Simulation summary

the barium lanthanum ruthenium oxide Ba₂LaRuO₆ in R-3, rhombohedral was studied in SevenNet-l3i5 (machine-learned potential), where its cell volume per atom equals 16 Å3/atom. Measurements on Ba2LaRuO6 (P-1) find a volume of 15.59 Å³/atom (diffraction).
α-magnesium dihydride was studied in MACE-MPA-0 (machine-learned potential), where its cell volume per atom equals 10 Å3/atom. As measured, MgH2 (P42/mnm) has a volume of 10.27 Å³/atom (diffraction).